r²SCAN predicts that MoBe₃ (P6₃/mmc) has a formation energy of -0.08 eV per atom. r2SCAN+rVV10 gives CoGeSe (P2₁/c) a bulk modulus of 129 GPa. r2SCAN+rVV10 predicts that K₃Ba₂TaO₆ (C2/m) has a bulk modulus of 65 GPa. a learned potential, on slabs that it relaxed and DFT didn't gives Al₂SnSe₄ (Cccm) a mean surface energy of the equilibrium shape, from slabs that a learned potential relaxed and DFT didn't of 0.34 J/m², a share of the equilibrium shape on its main form of face, from slabs that a learned potential relaxed and DFT didn't of 27 %, a flatness of the equilibrium shape, from slabs that a learned potential relaxed and DFT didn't of 1.04, an elongation of the equilibrium shape, from slabs that a learned potential relaxed and DFT didn't of 2.2 and a sphericity of the equilibrium shape, from slabs that a learned potential relaxed and DFT didn't of 0.85. the study of doping limits (r2SCAN, against HSE06's band edges) predicts that CsGaSe₂-mC64 has a p-type doping limit above the valence-band top of -0.17 eV, a n-type doping limit below the conduction-band bottom of 0.05 eV and a higher doping limit of 0.05 eV. r²SCAN predicts that Mg3In2Si3O12 (Pnma) has a density of 4.18 g/cm³, an energy above competing phases of 21 meV/atom and a cohesive energy of 5.65 eV/atom. r2SCAN+rVV10 gives a Sr₃Nb₂O₇(001) slab (I4/mmm) a surface energy of 1.00 J/m². r²SCAN predicts that Co2SiP (P21/c) has a volume of 11.3 Å³ per atom. optB86b-vdW predicts that CsRh₄Pd₄Zn₂As₄ (P4/mmm) has a surface energy of the lowest termination of the easiest face of 0.45 J/m² and a work function of the lowest termination of the easiest face of 1.27 eV. r2SCAN+rVV10 gives Nd₃Cu₃Sb₄ (R3m) a formation energy of -0.78 eV per atom. r2SCAN+rVV10 predicts that the (10-10) surface of La5Bi3 (P63/mcm) has a work function of 3.45 eV. optB86b-vdW predicts that La₃O₃(OH)Se (R-3m) has a formation energy of -2.99 eV per atom. r²SCAN gives Sc₂MgMn₂Ni₂Cu₂Sb₅ (R3m) (remark: the magnetic order is undecided) a largest atomic moment of 4.12 μB, a magnetisation of 0.39 T, a size of the spin polarisation at Fermi level of 52 % and a lead of parallel spins over the best other order of 1 meV per magnetic atom. r²SCAN gives CsSc₂₂C₁₇ (P-1) a density of 3.52 g/cm³, an energy above competing phases of 100 meV/atom, a cohesive energy of 5.99 eV/atom and a states at Fermi level of 0.32 per eV per atom. HSE06 gives Ca₃GeS₄ (Pmn2₁) a magnetic moment of 0.00 μB per atom. r2SCAN+D4 gives SiSe2 (C2/c) a volume of 27.2 Å³ per atom. In experiments on SiSe2 (Ibam), the volume is 28.25 Å³/atom (diffraction).